Calculated properties

hybrid DFT (HSE06) run on niobium dioxide fluoride (NbO2F) (Imma) finished: theoretical VBM–CBM gap = 3.48 eV [expt.: NbO2F (alloy, Pm-3m): band gap 3.29 eV (UV-vis diffuse reflectance)]
r²SCAN+rVV10 run on Rb2PbHg2Se4 (C2/m) finished: theoretical VBM–CBM gap = 1.03 eV